| crystal | space group | case | theory | remark | result | experiment |
|---|---|---|---|---|---|---|
| Al2SrSb2O7 | No. 148 | (0001) slab | r2SCAN+rVV10 | - | semilocal ionization energy 5.20 eV; semilocal EA 1.48 eV | - |
| PdBi2O4 | No. 130 | - | r²SCAN | - | total magnetic moment per atom 0.00 μ_B/atom | - |
| BiCdNa | No. 62 | - | r2SCAN+rVV10 | metallic, and in good metals electrons carry most of the heat | average sound velocity v_m 1.53 km s⁻¹; maximum sound velocity over all directions 3.03 km s⁻¹; speed of the slowest acoustic mode in its slowest direction 0.95 km s⁻¹; Z_ac (polycrystalline) 18.2 MRayl; Cahill minimum thermal conductivity κ_min at room temperature 0.32 W/(m K) | - |
| Nb2Ti3B6 | No. 65 | - | r²SCAN | - | γ (most stable face and termination) 2.20 J/m^2; work function ϕ of the energetically favoured termination of the easiest-to-form crystal face 3.23 eV | - |
| Na2Ni2B12O21 | C2/c | - | r²SCAN | - | B_0 64 GPa | - |
| anatase (TiO2) | - | F interstitial defect | the study of a defect (r2SCAN, against HSE06's band edges) | - | defect formation enthalpy at mid-gap E_F under the growth conditions most favourable to the defect 2.04 eV; interstitial formation energy at mid-gap (elemental reference) -0.65 eV | - |
| Ba3ZnO4 | R-3c | - | r²SCAN | - | shallow-donor binding energy in the hydrogenic effective-mass approximation 52.8 meV; a_B* of a hydrogen-like donor 6.35 Å; static dielectric constant for point-charge screening 22.5 | - |
| CuPdHf4 | No. 65 | (1 0 0) slab | r²SCAN | - | E_surf 2.00 J/m^2 | - |
| 1T-TaSe2 | P-3m1 | scheme: MBD-FI, parts: layers | HSE06+TS (on r2SCAN+rVV10's structures) | - | exfoliation energy from HSE06 with the Tkatchenko–Scheffler correction 35.47 meV/Å² | - |
| BaLa8CoSi6O26 | P3 | - | r²SCAN | - | ρ_calc 5.42 g cm⁻³; ΔE vs. competing phases 18 meV atom⁻¹; cohesive energy (E_coh) 6.75 eV atom⁻¹ | - |
| BiAgP2Se6 | No. 148 | - | r2SCAN+rVV10 | - | B_0 27 GPa | - |
| Mg4CdSe5 | P3m1 | (11-20) surface | the study of adsorption in HSE06 (starting from r2SCAN+rVV10's structures) | - | CO adsorption energy (HSE06) -0.39 eV | - |
| CuY2S | No. 63 | - | r²SCAN | - | enthalpy of formation -1.28 eV atom⁻¹ | - |
| AgKSe | No. 129 | - | HSE | - | cell volume per atom 26.5 Å^3/atom | volume 25.84 Å³/atom (diffraction) |
| Zn5SeS4 | I-4 | - | G0W0 from r2SCAN (with r2SCAN's spin-orbit coupling added) | - | theoretical spin-orbit-corrected G0W0 minimum direct gap 3.38 eV; theoretical G0W0+SOC direct–fundamental gap difference 0.00 eV | - |
| Zr4N | No. 64 | dilute Cu impurity | r²SCAN | - | dissolution energy of copper 1.74 eV; solution energy of Cu referenced to its chemical potential at saturation 2.34 eV; ΔV per Cu atom -8.7 Å^3; change in heat of solution ΔH_sol on going from the elemental reference to saturation 0.60 eV | - |
| Ir2Ba3O7 | No. 139 | - | r²SCAN | - | cell volume per atom 14.4 Å^3/atom | - |
| NaCl-type HoSb | - | - | r²SCAN | - | G-modulus 42 GPa; elastic modulus 105 GPa | - |
| Zn2Pd3Er | No. 164 | (11-20) slab | r²SCAN | - | work function φ 4.03 eV | - |
| SbTe2 | No. 164 | (20-21) slab | rev-vdW-DF2 | - | E_surf 0.37 J/m^2 | - |
| ZrY2N3 | No. 164 | - | GGA-PBEsol | - | theoretical bandgap 0.00 eV | - |
| AlZn2AgTe4 | No. 121 | - | r²SCAN | - | minimum site-exchange energy of two unlike atoms 0.26 eV | - |
| ordered In0.25Ga0.75Sb | No. 215 | (3 1 0) slab | r2SCAN+rVV10 | - | E_surf 0.71 J/m^2 | - |
| vacancy-ordered double perovskite ZrRb2Cl6 | - | - | r2SCAN+rVV10 | - | ρ_calc 3.10 g cm⁻³; ΔE vs. competing phases -134 meV atom⁻¹; cohesive energy (E_coh) 4.05 eV atom⁻¹ | density 2.94 g/cm³ (298 K) |
| InHg3 | No. 21 | - | r2SCAN+rVV10 | with most of the surface rearranged | elongation of the equilibrium crystal shape 1.09; Wulff shape flatness 1.04; surface area fraction of the dominant form on the equilibrium crystal shape 33 %; area-averaged γ of the equilibrium crystal shape (ECS) 0.46 J/m^2; formation energy of a 5 nm nanoparticle 0.092 eV atom⁻¹; particle sphericity from the Wulff construction 0.94 | - |
| HoBa2Cl7 | No. 14 | - | r²SCAN | - | enthalpy of formation -2.84 eV atom⁻¹ | - |
| Cd4Mg12Te15S | No. 160 | - | HSEsol | - | cell volume per atom 32.6 Å^3/atom | - |
| PuPS4 | No. 2 | - | r2SCAN+rVV10 | - | cell volume per atom 24.1 Å^3/atom | - |
| Ni4TbSi | No. 65 | (1 3 1) slab, no spin | r²SCAN | - | E_surf 1.98 J/m^2 | - |
| hexagonal Co2Ge | - | (0001) slab | r²SCAN | perhaps lowered by a distortion | E_surf 1.24 J/m^2 | - |
| AlCdZr2 | No. 123 | - | r²SCAN | - | B_0 102 GPa | - |
| Ba3IrC3N3 | No. 176 | - | r2SCAN+rVV10 | - | cell volume per atom 21.2 Å^3/atom | - |